First-principles data

compound	symmetry	system	theory	remark	computed VBM–CBM gap [eV]	experiment
AuRb₂K₃O₂Te	No. 115	-	OFR2	-	1.3	-
Zn₃NiY	No. 11	(100) face, 12.1 Å film	HSE06	-	0.0	-
MoNb₅	No. 123	(110) face, 9.2 Å film	HISS	-	0.0	-
Co₂VNb	No. 123	-	HISS	-	0.0	-
1T-palladium diselenide	-	(112̄0) face, 9.4 Å film	PBEsol	-	0.0	bulk PdSe2 (Pbca): band gap = 0.4 eV (powder, resistivity)
NiAl2	Immm	(100) surface, 6.2 Å film	HSE06	-	0.0	-
RhLaSb₂	-	film with its surfaces parallel to the (100) planes, about 13 Å thick (on the ordered crystal's own axes), with Lu for the outermost La	rev-vdW-DF2	-	0.0	-
OsOBrCl	C2/c	-	rev-vdW-DF2	-	0.0	-
Zr₂N	No. 164	-	WC	-	0.0	-
InSc₂N₃	No. 129	(100) face, 9.6 Å film	r²SCAN	doubtful: the gap is so narrow that the bands may be crossed or inverted	0.1	-
SnPt₃	No. 194	(0001) face, 6.9 Å film	HSE06	-	0.0	-
Ga₃RhSr	No. 107	(100) face, 10.8 Å film	HSE06	-	0.0	-